Simulation summary

PBEsol gives In2PAs in P-4m2 (+2.25% axial strain along [001] at fixed cross-section) (remark: without LO-TO splitting) a highest phonon wavenumber at q = 0 (without LO–TO splitting) of 284 cm-1. PET-OMAD-S+D3(BJ) (machine-learned potential) predicts that Mo4SSe5Te2 in Pm (remark: without LO-TO splitting) has a highest phonon wavenumber at q = 0 (without LO–TO splitting) of 395 cm-1. PBE gives the Mo-Ru-Al compound MoRu2Al in Fm-3m (remark: without LO-TO splitting) a highest phonon wavenumber at q = 0 (without LO–TO splitting) of 309 cm-1. r²SCAN predicts that rocksalt CaS (remark: without LO-TO splitting) has a highest phonon wavenumber at q = 0 (without LO–TO splitting) of 229 cm-1. Experimentally, CaS (Fm-3m) has a highest zone-centre phonon of 229 cm⁻¹ (single crystal, infrared reflection).